Calculated properties

[r2SCAN+rVV10] CsBF4 (space group Pnma): formation energy = -3.29 eV atom⁻¹; vs observed: formation enthalpy -1888 kJ/mol (298.15 K, National Bureau of Standards critical evaluation of thermochemical measurements)
[TM] LiPoSeS (space group F222): density of states within about 0.4 eV of the Fermi energy = 0.223 states/eV per atom